Relaxed structures from a DFT study of interstitial Cr in Y3Al5O12 (Ia-3d)

They can include metastable forms and reference structures, such as a clean host or a free molecule. Learned potentials proposed many of the starting structures, and made any amorphous part.

A periodic cell (Al20CrO48Y12), relaxed in HSE06:
81
Lattice="6.0052 6.0052 -6.0052 6.0052 6.0052 6.0052 6.0052 -6.0052 -6.0052" pbc="T T T"
O 11.718 0.484 -10.195
Al 10.523 -0.013 -8.997
O 13.198 2.522 -8.715
O 9.382 1.21 -8.408
Al 11.999 3.017 -7.519
O 8.374 3.368 -7.202
O 7.8 -0.371 -6.607
O 11.411 1.794 -6.379
O 12.647 4.2 -6.37
O 6.489 -4.187 -6.299
Al 9.022 -1.513 -6.019
Al 11.984 -0.004 -5.976
Y 9.009 1.502 -6.005
Al 9.022 4.516 -6.019
Y 15.01 4.506 -6.003
Al 12.043 5.979 -6.011
O 6.617 1.789 -5.652
O 7.823 5.712 -5.522
O 10.205 -0.364 -5.371
O 13.799 6.362 -5.396
O 8.525 -2.708 -4.82
O 14.404 2.65 -4.792
O 9.61 3.376 -4.797
Y 5.787 -2.778 -4.505
Al 6.009 2.992 -4.515
Y 12.012 3.003 -4.505
O 6.379 -0.547 -4.227
O 12.365 0.61 -4.218
O 11.639 5.405 -4.212
O 8.655 1.216 -3.613
O 15.38 4.81 -3.639
O 9.302 7.192 -3.484
O 4.798 2.401 -3.382
O 7.23 3.553 -3.375
O 13.227 8.399 -3.358
Y 4.505 0.016 -3.019
Al 7.519 0.013 -3.006
Y 10.51 0.005 -3.007
Al 9.037 2.972 -2.998
Al 15.019 3.031 -3.035
Al 10.498 5.994 -2.989
Y 13.514 6.007 -3.004
Al 14.984 9.014 -2.976
Y 7.509 5.785 -2.784
O 4.723 -2.369 -2.568
O 10.816 2.368 -2.639
O 13.22 3.605 -2.631
O 2.63 1.225 -2.455
O 8.661 -1.193 -2.412
O 9.444 4.722 -2.37
O 6.386 0.604 -1.794
O 11.647 6.641 -1.807
O 5.572 5.373 -1.72
Y 6.023 2.985 -1.502
Al 11.998 3.016 -1.49
Y 12.015 9.006 -1.502
O 3.637 3.439 -1.286
O 8.407 2.626 -1.209
O 9.6 8.661 -1.195
O 4.289 -0.435 -0.634
O 10.204 0.35 -0.591
O 7.785 6.377 -0.551
O 11.379 4.289 -0.436
Y 3.226 1.502 -0.225
Al 8.998 1.492 0.003
Y 8.994 4.505 0.017
Al 12.007 6.038 -0.028
Al 9.006 7.518 0.01
O 11.421 10.203 0.348
O 5.456 1.779 0.372
O 6.609 4.211 0.377
O 10.218 6.385 0.602
O 9.561 2.632 1.224
Cr 1.504 1.501 1.5
Al 6.018 3.001 1.511
O 8.63 4.797 2.399
O 4.812 3.594 2.653
Al 3.034 3.034 3.033
Al 7.496 6.009 2.99
O 6.354 5.415 4.197
Al 5.975 5.976 5.974

A periodic cell (Al20CrO48Y12, charge +6), relaxed in DD-RSH-CAM with forces of up to 0.15 eV/Å left:
81
Lattice="6.0052 6.0052 -6.0052 6.0052 6.0052 6.0052 6.0052 -6.0052 -6.0052" pbc="T T T"
O 11.675 0.739 -10.391
Al 10.791 -0.62 -9.849
O 9.654 1.408 -8.476
O 12.685 2.044 -8.541
O 11.491 -0.218 -8.122
Cr 11.262 1.477 -8.022
O 8.412 3.329 -7.199
O 7.856 -0.349 -6.623
O 11.227 1.777 -6.468
O 10.287 5.452 -6.524
O 6.658 -4.157 -6.441
O 12.594 4.312 -6.175
Y 14.857 4.465 -6.099
Al 9.079 -1.502 -6.029
Al 8.957 4.444 -5.953
Y 8.845 1.49 -5.803
O 6.588 1.834 -5.616
Al 12.088 6.073 -5.601
O 10.292 -0.348 -5.426
O 7.826 5.663 -5.424
O 5.374 4.38 -5.264
O 13.823 6.44 -5.343
O 8.462 -2.653 -4.786
O 14.39 2.582 -4.82
O 9.565 3.337 -4.736
Y 6.014 -2.92 -4.636
O 6.322 -0.604 -4.356
Al 6.067 2.984 -4.447
Y 12.051 2.997 -4.445
O 12.354 0.597 -4.116
O 11.685 5.416 -4.024
O 15.256 4.747 -3.667
O 8.567 1.183 -3.567
Y 4.38 0.288 -3.458
O 9.367 7.245 -3.537
O 4.818 2.445 -3.351
O 7.195 3.634 -3.272
O 13.287 8.408 -3.337
Al 7.478 -0.111 -3.136
Y 7.634 5.911 -3.134
Al 9.034 2.987 -2.953
Al 14.959 3.012 -2.981
Y 10.477 0.044 -2.896
Y 13.586 5.998 -2.915
Al 10.533 6.055 -2.883
O 13.224 3.598 -2.655
O 4.803 -2.463 -2.617
O 10.787 2.382 -2.634
O 8.582 -1.3 -2.485
O 2.654 1.234 -2.376
O 9.39 4.808 -2.374
O 6.196 0.202 -1.929
O 11.715 6.696 -1.771
Y 6.062 2.764 -1.469
Al 12.008 3.024 -1.547
Y 12.082 9.021 -1.497
Al 5.502 -1.424 -1.443
O 9.532 8.664 -1.278
O 8.394 2.566 -1.221
O 3.675 3.374 -1.225
O 10.201 0.316 -0.582
O 7.638 6.325 -0.557
O 11.406 4.239 -0.448
Al 12.068 0.132 -0.081
Y 9.015 4.482 -0.102
Al 12.009 5.991 -0.103
Al 8.889 7.512 -0.107
Y 3.015 1.512 -0.047
Al 9.052 1.512 0.032
O 6.589 4.103 0.298
Al 6.106 5.803 0.328
O 5.42 1.725 0.419
O 10.169 6.402 0.401
O 9.617 2.724 1.189
Al 6.07 2.951 1.523
O 8.627 4.878 2.383
O 4.912 3.634 2.635
Al 3.243 3.055 2.914
Al 8.955 3.156 2.932
Al 7.502 6.027 3.103
O 6.37 5.387 4.284

A periodic cell (Al20CrO48Y12, charge +5, net moment 1 μB), relaxed in DD-RSH-CAM with forces of up to 0.22 eV/Å left:
81
Lattice="6.0052 6.0052 -6.0052 6.0052 6.0052 6.0052 6.0052 -6.0052 -6.0052" pbc="T T T"
O 11.66 0.681 -10.238
O 9.348 -1.104 -9.154
Al 10.485 0.249 -9.113
O 13.21 2.464 -8.663
O 9.316 1.324 -8.389
O 11.384 -0.506 -7.75
Al 11.992 3.044 -7.504
Al 9.703 -1.14 -7.292
O 8.388 3.476 -7.203
O 7.931 -0.502 -6.617
O 11.389 1.811 -6.355
O 12.577 4.239 -6.359
O 6.608 -4.158 -6.349
Y 9.069 1.715 -6.11
Y 15.017 4.491 -6.001
Al 8.969 4.585 -5.959
Al 6.048 6.022 -5.981
Al 11.943 5.994 -5.965
O 6.594 1.743 -5.67
O 10.031 -0.489 -5.626
O 13.826 6.351 -5.389
O 7.787 5.704 -5.332
Cr 8.391 -0.9 -5.013
O 14.423 2.685 -4.764
O 9.542 3.392 -4.754
O 8.454 -2.465 -4.737
Y 5.836 -3.039 -4.525
Al 6.017 2.979 -4.505
Y 12.009 3.047 -4.481
O 6.631 -0.704 -4.303
O 12.278 0.562 -4.191
O 11.584 5.423 -4.21
O 8.64 0.588 -3.977
O 9.338 7.298 -3.588
O 4.8 2.357 -3.403
O 13.182 8.489 -3.374
O 7.247 3.544 -3.349
Y 13.422 6.152 -3.155
Y 4.417 0.014 -2.972
Y 7.49 6.102 -2.995
Al 10.483 6.085 -3.013
Al 9.056 3.264 -2.939
Al 7.459 -0.117 -2.802
Y 10.568 0.07 -2.779
Al 9.059 8.958 -2.804
O 4.774 -2.349 -2.642
O 10.728 2.453 -2.628
O 13.217 3.569 -2.643
O 2.605 1.158 -2.43
O 9.338 4.926 -2.361
O 8.654 -1.247 -2.261
O 6.319 0.577 -1.773
O 11.657 6.63 -1.819
Y 6.07 2.849 -1.513
Al 12.008 3.044 -1.495
Y 12.022 9.067 -1.482
O 8.435 2.592 -1.267
O 3.7 3.181 -1.28
O 9.634 8.608 -1.131
O 4.172 -0.315 -0.576
O 10.234 0.375 -0.554
O 7.764 6.412 -0.577
O 11.398 4.269 -0.364
Al 11.81 6.082 -0.091
Y 3.018 1.528 0.001
Al 9.004 1.505 -0.001
Y 8.936 4.506 0.025
Al 6.078 6.069 0.034
Al 8.989 7.512 0.066
O 6.528 4.25 0.3
O 5.432 1.783 0.407
O 11.419 10.247 0.422
O 10.18 6.348 0.645
O 9.572 2.638 1.216
Al 5.943 3.069 1.497
O 8.601 4.809 2.363
O 4.745 3.656 2.673
Al 8.942 3.095 2.998
Al 7.465 5.983 2.992
Al 8.968 8.878 2.998
O 6.39 5.425 4.263

A periodic cell (Al20CrO48Y12, charge +4, net moment 2 μB), relaxed in DD-RSH-CAM:
81
Lattice="6.0052 6.0052 -6.0052 6.0052 6.0052 6.0052 6.0052 -6.0052 -6.0052" pbc="T T T"
O 11.588 0.807 -10.102
Al 10.829 -0.709 -9.624
O 13.121 2.185 -8.596
O 9.484 1.33 -8.409
Cr 11.213 1.491 -8.223
Al 12.625 3.687 -7.826
O 8.409 3.365 -7.223
O 7.794 -0.35 -6.593
O 11.418 1.66 -6.495
O 6.571 -4.205 -6.415
O 12.649 4.271 -6.241
Al 9.013 -1.508 -6.026
Al 9.024 4.498 -6.014
Y 8.918 1.495 -5.921
Y 14.927 4.497 -5.925
Al 11.989 6.034 -5.922
O 6.584 1.844 -5.646
O 10.222 -0.373 -5.412
O 7.782 5.652 -5.416
O 13.806 6.415 -5.379
O 5.388 4.432 -5.162
O 8.416 -2.662 -4.785
O 14.382 2.579 -4.801
O 9.592 3.338 -4.796
Y 6.043 -2.924 -4.662
Y 11.999 2.992 -4.543
Al 6.065 2.946 -4.429
O 6.301 -0.578 -4.248
O 12.353 0.55 -4.185
O 11.685 5.41 -4.179
O 8.645 1.144 -3.585
O 15.245 4.723 -3.646
O 9.418 7.192 -3.575
O 13.185 8.445 -3.35
O 4.8 2.433 -3.332
O 7.249 3.567 -3.302
Al 7.427 0.042 -3.062
Y 4.452 0.118 -3.06
Al 9.084 8.92 -3.053
Y 10.524 0.005 -3.026
Al 9.05 2.98 -2.972
Al 14.924 2.96 -2.984
Y 7.665 5.915 -3.038
Al 10.572 5.992 -2.979
Y 13.545 6.002 -2.995
O 10.793 2.346 -2.674
O 13.182 3.583 -2.679
O 5.007 -2.571 -2.581
O 8.161 -1.441 -2.385
O 2.599 1.209 -2.392
O 9.439 4.77 -2.407
O 5.578 5.549 -2.005
O 6.33 0.561 -1.801
O 11.678 6.645 -1.788
Al 11.982 3 -1.566
Y 6.059 2.874 -1.453
Y 12.026 8.985 -1.521
O 8.45 2.611 -1.204
O 3.583 3.359 -1.225
O 9.576 8.692 -1.207
O 4.224 -0.37 -0.585
O 10.213 0.301 -0.568
O 7.771 6.309 -0.597
O 11.411 4.222 -0.432
Al 12.06 0.069 -0.089
Y 3.028 1.494 -0.028
Al 9.034 1.505 0.033
Y 9.035 4.497 -0.03
Al 11.976 6.014 -0.045
Al 8.972 7.49 -0.029
Al 6.034 5.921 0.094
O 6.559 4.182 0.332
O 5.389 1.781 0.398
O 10.209 6.384 0.557
O 9.6 2.684 1.236
Al 5.966 3.009 1.506
O 8.674 4.813 2.445
O 4.758 3.636 2.655
Al 8.906 3.074 2.971
Al 7.497 5.985 3.035
O 6.349 5.356 4.241

A periodic cell (Al20CrO48Y12, charge +3, net moment 3 μB), relaxed in DD-RSH-CAM with forces of up to 0.14 eV/Å left:
81
Lattice="6.0052 6.0052 -6.0052 6.0052 6.0052 6.0052 6.0052 -6.0052 -6.0052" pbc="T T T"
O 11.567 0.535 -10.202
Al 10.906 -1.098 -9.676
O 13.147 2.279 -8.65
O 10.851 3.35 -8.636
Cr 11.079 1.238 -8.439
O 9.26 1.293 -8.319
Al 12.171 3.158 -7.479
O 8.364 3.416 -7.196
O 7.784 -0.38 -6.566
O 11.449 1.768 -6.564
O 6.595 -4.176 -6.363
O 12.633 4.288 -6.322
Y 14.903 4.521 -6.055
Al 9.034 -1.486 -6.031
Y 8.941 1.505 -5.98
Al 9.024 4.521 -6.004
O 6.625 1.773 -5.671
O 10.257 -0.332 -5.473
O 5.46 4.304 -5.374
O 7.822 5.688 -5.407
O 13.785 6.431 -5.447
O 8.444 -2.627 -4.787
O 14.363 2.609 -4.825
O 9.64 3.358 -4.816
Y 6.107 -2.876 -4.586
Al 6.187 2.92 -4.504
Y 11.999 3.026 -4.476
O 6.332 -0.606 -4.195
O 12.369 0.6 -4.205
O 11.681 5.435 -4.216
O 15.218 4.75 -3.728
O 8.631 1.206 -3.601
O 9.43 7.236 -3.586
O 4.856 2.82 -3.369
O 7.309 3.61 -3.367
O 13.174 8.452 -3.361
Y 7.688 5.949 -3.054
Y 4.478 -0.028 -2.994
Al 7.491 0.012 -3.013
Y 10.491 0.002 -2.995
Al 9.071 2.995 -2.992
Al 14.911 3.006 -3.012
Al 10.581 6.029 -2.998
Y 13.566 6.028 -3.004
O 13.177 3.585 -2.652
O 10.805 2.38 -2.646
O 2.685 1.224 -2.459
O 8.569 -1.245 -2.42
O 9.458 4.798 -2.418
O 5.598 5.41 -2.033
O 6.332 0.642 -1.836
O 11.681 6.636 -1.785
Y 6.1 2.943 -1.463
Al 11.985 3.012 -1.513
Y 12.013 9.018 -1.519
O 8.459 2.649 -1.21
O 3.56 3.373 -1.238
O 9.596 8.668 -1.21
O 4.238 -0.374 -0.624
O 10.225 0.333 -0.586
O 7.79 6.335 -0.606
O 11.404 4.234 -0.388
Al 12.044 0.078 -0.054
Al 6.001 0.061 0.04
Y 3.046 1.529 -0.019
Al 9.043 1.512 0.018
Y 9.051 4.502 -0.004
Al 12.003 6.005 -0.037
Al 9 7.501 -0.01
Al 6.06 5.969 0.09
O 6.586 4.213 0.34
O 5.391 1.817 0.366
O 10.231 6.404 0.618
O 9.595 2.659 1.234
Al 5.978 3.027 1.5
O 8.657 4.798 2.446
O 4.796 3.644 2.647
Al 3.066 3.004 2.981
Al 8.897 3.031 2.999
Al 7.509 6.021 3.012
O 6.369 5.429 4.231

A periodic cell (Al20CrO48Y12, charge +2, net moment 4 μB), relaxed in DD-RSH-CAM with forces of up to 0.14 eV/Å left:
81
Lattice="6.0052 6.0052 -6.0052 6.0052 6.0052 6.0052 6.0052 -6.0052 -6.0052" pbc="T T T"
O 11.592 0.424 -10.205
O 13.223 2.413 -8.675
Cr 10.941 0.931 -8.362
O 9.106 1.427 -8.29
Al 12.087 3.105 -7.522
O 8.322 3.499 -7.169
O 7.794 -0.388 -6.595
O 11.444 1.733 -6.545
O 6.577 -4.177 -6.337
O 12.606 4.249 -6.349
Y 14.874 4.516 -6.069
Al 6.04 -5.938 -6.03
Al 9.036 -1.484 -6.045
Y 8.939 1.528 -6.008
Al 9.028 4.548 -5.978
O 6.645 1.735 -5.715
O 10.27 -0.334 -5.511
O 5.482 4.232 -5.42
O 7.832 5.711 -5.388
O 13.78 6.428 -5.447
O 8.448 -2.605 -4.803
O 14.379 2.619 -4.814
O 9.673 3.362 -4.827
Y 6.054 -2.893 -4.532
Al 6.219 2.856 -4.533
Y 12 3.028 -4.49
O 6.354 -0.589 -4.215
O 12.367 0.619 -4.184
O 11.681 5.438 -4.223
Al 4.953 4.778 -3.705
O 15.25 4.761 -3.703
O 8.646 1.201 -3.612
O 9.435 7.252 -3.588
O 4.88 2.806 -3.397
O 7.355 3.547 -3.431
O 13.142 8.505 -3.374
Y 7.656 5.987 -3.051
Al 9.029 -2.978 -3.022
Y 4.493 -0.088 -2.964
Al 7.5 0.012 -3.019
Y 10.489 0.013 -2.973
Al 9.08 2.998 -3.005
Al 14.91 3.005 -3
Al 10.571 6.031 -3.009
Y 13.567 6.06 -3.007
O 4.811 -2.393 -2.622
O 10.806 2.387 -2.636
O 13.175 3.576 -2.65
O 8.602 -1.203 -2.404
O 2.693 1.223 -2.446
O 9.44 4.806 -2.429
O 5.753 5.165 -2.061
O 6.346 0.632 -1.835
O 11.676 6.623 -1.797
Y 6.134 2.957 -1.472
Al 11.99 3.01 -1.498
Y 12.002 9.03 -1.525
O 3.558 3.372 -1.25
O 8.471 2.648 -1.204
O 9.608 8.676 -1.202
O 4.234 -0.337 -0.589
O 10.219 0.326 -0.565
O 7.795 6.358 -0.59
O 11.401 4.23 -0.379
Al 5.993 0.055 0.029
Y 3.047 1.549 -0.007
Al 9.046 1.514 0.034
Y 9.047 4.511 -0.002
Al 12.016 5.985 -0.047
Al 9.017 7.511 -0.004
Al 6.086 5.977 0.13
O 5.396 1.835 0.358
O 6.604 4.228 0.36
O 10.239 6.4 0.609
O 9.613 2.664 1.244
Al 5.951 3.054 1.497
O 8.621 4.822 2.414
O 4.771 3.672 2.645
Al 8.885 3.086 3.019
Al 7.508 6.036 3.029
O 6.361 5.454 4.242

A periodic cell (Al20CrO48Y12, charge +1, net moment 5 μB), relaxed in DD-RSH-CAM with forces of up to 0.11 eV/Å left:
81
Lattice="6.0052 6.0052 -6.0052 6.0052 6.0052 6.0052 6.0052 -6.0052 -6.0052" pbc="T T T"
O 11.711 0.639 -10.355
Al 10.907 -0.855 -9.901
O 13.249 2.439 -8.665
O 9.019 1.451 -8.217
Cr 10.731 0.621 -7.964
Al 12.059 3.056 -7.518
O 8.317 3.53 -7.145
O 7.791 -0.386 -6.563
O 6.646 -4.149 -6.422
O 11.531 1.812 -6.359
O 12.606 4.26 -6.38
Al 6.113 -5.872 -6.083
Y 14.847 4.489 -6.104
Al 9.054 -1.468 -6.041
Al 9.047 4.572 -5.968
Y 8.865 1.57 -5.941
O 6.584 1.755 -5.714
O 10.291 -0.309 -5.49
O 5.447 4.255 -5.357
O 7.855 5.731 -5.396
O 13.792 6.417 -5.429
O 8.472 -2.6 -4.811
O 14.367 2.587 -4.836
O 9.671 3.394 -4.807
Y 5.99 -2.993 -4.511
Al 6.091 2.834 -4.484
Y 11.994 3.075 -4.495
O 6.352 -0.582 -4.216
O 11.676 5.443 -4.228
O 12.389 0.614 -4.099
O 15.267 4.707 -3.797
O 8.686 1.162 -3.604
O 9.446 7.267 -3.593
O 7.35 3.39 -3.453
O 4.805 2.388 -3.388
O 13.151 8.544 -3.393
Al 9.039 -2.969 -3.037
Y 4.514 -0.002 -2.991
Al 7.508 -0.007 -3.024
Y 10.494 0.019 -2.952
Al 9.062 2.994 -3.003
Al 14.97 2.969 -3.032
Al 10.558 6.029 -3.015
Y 13.589 6.04 -3
Y 7.599 6.073 -3.042
O 13.219 3.615 -2.664
O 4.793 -2.407 -2.607
O 10.812 2.423 -2.635
O 8.627 -1.208 -2.409
O 2.656 1.22 -2.389
O 9.393 4.828 -2.435
O 5.766 4.993 -2.369
O 6.39 0.6 -1.809
O 11.69 6.597 -1.811
Y 6.098 2.949 -1.536
Al 12.024 3.049 -1.523
Y 12.026 9.019 -1.538
O 3.595 3.403 -1.266
O 8.474 2.642 -1.2
O 9.634 8.667 -1.209
O 4.249 -0.319 -0.591
O 10.23 0.328 -0.565
O 7.774 6.356 -0.59
O 11.399 4.212 -0.369
Al 6.008 0.057 0.01
Al 9.04 1.507 0.029
Y 3.066 1.569 -0.019
Y 9.033 4.5 -0.012
Al 12.009 5.97 -0.037
Al 9.019 7.501 -0.026
O 5.413 1.846 0.346
O 6.582 4.272 0.327
Al 6.127 6.052 0.25
O 10.22 6.364 0.558
O 9.597 2.657 1.244
Al 5.962 3.077 1.471
O 8.643 4.838 2.422
O 4.786 3.686 2.634
Al 8.926 3.092 3.042
Al 7.527 6.012 3.083
O 6.364 5.416 4.267

A periodic cell (Al20CrO48Y12, net moment 2 μB), relaxed in DD-RSH-CAM with forces of up to 0.21 eV/Å left:
81
Lattice="6.0052 6.0052 -6.0052 6.0052 6.0052 6.0052 6.0052 -6.0052 -6.0052" pbc="T T T"
O 11.629 0.55 -10.245
Al 10.5 0.016 -9.011
O 13.209 2.545 -8.705
O 9.366 1.229 -8.429
Al 12 3.022 -7.523
O 8.406 3.374 -7.214
O 7.802 -0.347 -6.61
O 6.545 -4.187 -6.352
O 11.415 1.805 -6.384
O 12.617 4.211 -6.377
Al 9.009 -1.488 -6.017
Y 9.003 1.513 -6.011
Al 9.024 4.518 -6.025
Y 15.007 4.507 -6.009
Al 11.961 0.002 -5.945
O 6.591 1.791 -5.665
O 7.814 5.697 -5.544
O 10.195 -0.345 -5.379
O 13.812 6.366 -5.415
O 8.466 -2.652 -4.819
O 14.429 2.662 -4.793
O 9.607 3.38 -4.807
Y 5.872 -2.8 -4.535
Al 5.999 2.985 -4.522
Y 12.018 3.009 -4.517
O 6.371 -0.552 -4.23
O 12.361 0.617 -4.207
O 11.657 5.424 -4.231
Cr 7.518 7.21 -4.212
O 8.659 1.204 -3.619
O 15.375 4.82 -3.623
O 9.398 7.242 -3.553
O 4.798 2.425 -3.374
O 7.242 3.504 -3.399
O 13.215 8.419 -3.362
Al 9.043 -2.934 -2.99
Y 4.505 0.033 -3.027
Al 7.515 0.015 -3.011
Y 10.51 0.011 -3.011
Al 9.059 2.942 -3.005
Al 15.023 3.043 -3.031
Al 10.523 6.007 -3.018
Y 13.514 6.016 -3.014
O 10.826 2.378 -2.657
O 13.218 3.608 -2.654
O 4.761 -2.38 -2.622
Y 7.506 5.566 -2.564
O 2.635 1.228 -2.454
O 8.659 -1.18 -2.417
O 9.502 4.721 -2.393
O 6.38 0.587 -1.804
O 11.652 6.625 -1.816
O 5.513 5.396 -1.718
Y 6.068 2.991 -1.475
Al 12.011 3.015 -1.514
Y 12.019 9.012 -1.504
O 3.589 3.424 -1.26
O 8.458 2.573 -1.224
O 9.583 8.66 -1.202
O 4.253 -0.385 -0.622
O 10.216 0.342 -0.601
O 7.772 6.403 -0.502
O 11.426 4.262 -0.417
Y 3.139 1.532 -0.205
Al 11.977 -0.012 -0.065
Al 6.028 -0.007 -0.013
Al 9.026 1.484 0.007
Y 8.944 4.477 0.008
Al 12.002 6.035 -0.04
Al 9.016 7.525 0.018
O 11.436 10.21 0.348
O 5.435 1.789 0.365
O 6.556 4.227 0.43
O 10.216 6.376 0.578
O 9.584 2.64 1.214
Al 5.99 2.995 1.521
O 8.637 4.807 2.416
O 4.8 3.605 2.662
Al 8.989 3.016 3.01
Al 7.499 6.013 2.987
O 6.357 5.421 4.186

A periodic cell (Al20CrO48Y12), relaxed in DD-RSH-CAM:
81
Lattice="6.0052 6.0052 -6.0052 6.0052 6.0052 6.0052 6.0052 -6.0052 -6.0052" pbc="T T T"
O 11.717 0.459 -10.19
Al 10.522 -0.02 -8.997
O 13.193 2.546 -8.713
O 9.381 1.205 -8.424
Al 12 3.024 -7.518
O 8.389 3.361 -7.205
O 7.805 -0.37 -6.591
O 11.428 1.8 -6.377
O 12.632 4.203 -6.364
O 6.463 -4.183 -6.301
Al 9.03 -1.512 -6.018
Al 11.987 -0.003 -5.978
Y 9.01 1.502 -6.006
Al 9.021 4.515 -6.026
Y 15.011 4.506 -6.003
Al 12.041 5.981 -6.009
O 6.603 1.79 -5.651
O 7.828 5.711 -5.546
O 10.208 -0.357 -5.387
O 13.8 6.363 -5.41
O 8.549 -2.706 -4.825
O 14.419 2.648 -4.792
O 9.593 3.375 -4.802
Cr 7.507 -4.501 -4.505
Y 5.793 -2.782 -4.505
Al 6.011 2.994 -4.514
Y 12.012 3.003 -4.505
O 6.371 -0.542 -4.222
O 12.367 0.595 -4.218
O 11.64 5.422 -4.207
O 8.654 1.215 -3.599
O 15.373 4.807 -3.624
O 9.303 7.187 -3.459
O 4.802 2.414 -3.378
O 7.225 3.548 -3.366
O 13.226 8.413 -3.359
Y 4.505 0.016 -3.018
Al 7.518 0.011 -3.007
Y 10.51 0.004 -3.007
Al 9.034 2.974 -2.999
Al 15.018 3.028 -3.033
Al 10.5 5.995 -2.982
Y 13.514 6.006 -3.004
Al 14.986 9.012 -2.979
Y 7.509 5.788 -2.79
O 4.727 -2.38 -2.575
O 10.813 2.384 -2.646
O 13.215 3.588 -2.633
O 2.638 1.219 -2.46
O 8.665 -1.191 -2.428
O 9.437 4.726 -2.382
O 6.382 0.591 -1.798
O 11.654 6.626 -1.804
O 5.581 5.384 -1.724
Y 6.023 2.985 -1.502
Al 11.991 3.015 -1.491
Y 12.015 9.007 -1.502
O 3.626 3.432 -1.282
O 8.42 2.629 -1.205
O 9.584 8.665 -1.192
O 4.284 -0.428 -0.622
O 10.201 0.346 -0.576
O 7.791 6.37 -0.547
O 11.39 4.285 -0.429
Y 3.22 1.502 -0.219
Al 9 1.493 0.004
Y 8.994 4.505 0.016
Al 12.008 6.037 -0.025
Al 9.005 7.517 0.008
O 11.437 10.2 0.344
O 5.462 1.785 0.364
O 6.596 4.207 0.373
O 10.214 6.381 0.589
O 9.555 2.64 1.218
Al 6.016 2.999 1.511
O 8.634 4.801 2.411
O 4.814 3.578 2.657
Al 3.031 3.031 3.03
Al 7.498 6.01 2.992
O 6.351 5.431 4.194
Al 5.978 5.979 5.977

A periodic cell (Al20CrO48Y12, net moment 4 μB), relaxed in DD-RSH-CAM:
81
Lattice="6.0052 6.0052 -6.0052 6.0052 6.0052 6.0052 6.0052 -6.0052 -6.0052" pbc="T T T"
O 11.664 0.471 -10.202
Al 10.501 -0.02 -8.999
Al 8.984 3.01 -8.972
O 13.205 2.534 -8.662
O 9.374 1.202 -8.419
Al 12.002 3.024 -7.497
O 8.406 3.349 -7.209
O 7.792 -0.354 -6.584
O 6.446 -4.193 -6.361
O 11.422 1.802 -6.37
O 12.636 4.204 -6.35
Al 9.02 -1.484 -6.023
Al 11.975 -0.006 -5.982
Y 9.005 1.502 -6.001
Al 9.026 4.488 -6.016
Y 15.01 4.505 -6.002
Al 12.059 5.97 -5.993
O 6.603 1.8 -5.645
O 7.809 5.63 -5.537
O 10.212 -0.344 -5.403
O 13.815 6.368 -5.387
O 8.543 -2.625 -4.806
O 14.397 2.643 -4.806
O 9.588 3.358 -4.789
Y 5.779 -2.752 -4.49
Al 6.012 3.017 -4.526
Y 12.011 2.999 -4.503
O 6.361 -0.56 -4.214
O 12.366 0.587 -4.227
O 11.646 5.402 -4.196
O 8.648 1.204 -3.6
O 15.359 4.806 -3.628
O 4.78 2.441 -3.438
O 7.218 3.564 -3.357
O 9.364 7.197 -3.443
O 13.235 8.423 -3.358
Al 15.003 3.04 -3.051
Al 7.529 -0.012 -3.008
Y 10.512 0.005 -3.011
Y 4.511 0.104 -2.957
Al 9.029 2.96 -2.991
Al 10.515 5.986 -2.974
Y 13.512 6.01 -3.002
Al 9.057 9.046 -2.963
Y 7.493 5.757 -2.777
O 10.803 2.395 -2.654
O 4.748 -2.395 -2.589
O 13.205 3.608 -2.638
O 2.59 1.243 -2.466
O 8.678 -1.198 -2.417
O 9.408 4.74 -2.378
O 6.442 0.565 -1.775
O 11.662 6.614 -1.794
O 5.594 5.4 -1.745
Y 5.961 2.9 -1.508
Al 11.983 3.024 -1.507
Y 12.02 9.006 -1.504
O 3.608 3.466 -1.289
O 8.436 2.632 -1.197
O 9.601 8.666 -1.186
O 4.292 -0.462 -0.603
O 10.194 0.344 -0.593
O 7.785 6.362 -0.579
O 11.386 4.27 -0.4
Y 3.316 1.503 -0.315
Al 11.971 -0.035 -0.048
Al 9.009 1.495 0.005
Y 8.963 4.505 0.045
Al 11.999 6.049 -0.02
Al 9.003 7.516 -0.001
O 11.425 10.208 0.33
O 5.469 1.762 0.412
O 6.591 4.206 0.366
O 10.205 6.379 0.572
O 9.587 2.648 1.224
Cr 1.552 1.503 1.45
Al 6.026 3.007 1.514
O 8.642 4.803 2.418
O 4.826 3.593 2.658
Al 7.494 6.003 2.983
O 6.351 5.418 4.183
